Measurements on Cs2AgBiCl6 (Fm-3m) find a C11 of 42.8 GPa (single crystal, 293 K, Brillouin light scattering) and a C12 of 21.2 GPa (single crystal, 293 K, Brillouin light scattering). When cesium silver bismuth chloride double perovskite (No. 225) is calculated with HSE06+D3, the shear modulus of a randomly oriented polycrystal is 10.7 GPa, the orientation-averaged Young's modulus is 28.7 GPa, the orientation-averaged Poisson's ratio is 0.336, the C11 is 49.3 GPa, the C12 is 19.0 GPa and the C13 is 19.0 GPa.
When trigonal ZnMn2As2 (No. 164) is calculated with r2SCAN+rVV10 (remark: in its own antiferromagnetic order), the net magnetization is 0.00 μB per atom.
Experimentally, NiS (R3m) has a volume of 14.02 Å³/atom (diffraction). When millerite (nickel monosulfide) (No. 160) is calculated with optB88-vdW, the atomic volume is 14.0 Å3/atom.
Experimentally, Cu3NbS4 (P-43m) has a volume of 20.80 Å³/atom (294 K, diffraction). When sulvanite-type copper niobium sulfide is calculated with r²SCAN, the atomic volume is 20.6 Å3/atom.